formula, space group, system, experiment, functional, remark, volume [Å³ per atom]
MgZn3S4, Pmm2, +3% biaxial strain in the (001) plane, -, LDA, -, 20.1
hexagonal WReS2Te2, P-6m2, -, -, LDA, -, 20.4
BaSrTi2O6, Amm2, -, -, PET-MAD-S 1.6 (machine-learned potential), -, 12.5
orthorhombic Mg3Zn5Te8, Pmm2, "Pmm2 ordered phase, 58% dissimilar pairs", -, PBEsol, -, 29.9
monoclinic CuZr, Cm, "biaxial ε∥ = +2.4%, (100) plane", -, EAM (force field), doubtful: it relaxed to a cell whose proportions differ from the given one's by over 8%, 18.6
tetragonal CaSrSn2O6, P4/mmm, -, -, SevenNet-0 (machine-learned potential), -, 13.7
hexagonal LiNa2CuSe2, P-6m2, "biaxial ε∥ = +0.5%, (0001) plane", -, PBEsol, -, 19.8
rhombohedral In2Ga2AlAs5, R3m, -, -, PBEsol, -, 24.9
tetragonal BiVO4, P4/nbm, +0.8% strain applied along the [100] axis, unstrained BiVO4 (Pbcn): volume = 13.46 Å³/atom (diffraction), MACE-MPA-0 (machine-learned potential), -, 13.1
cristobalite-type BPO4, I-4, "biaxial ε∥ = +1.6%, (001) plane", unstrained BPO4 (I-4): volume = 10.38 Å³/atom (diffraction), PBEsol+D3(BJ), -, 10.6
TiSiO4, P2/c, at 8 GPa, -, rigid-ion Morse (force field), -, 9.9
Mo2ReS5Se, P3m1, -, -, PBE+D3(BJ), -, 17.5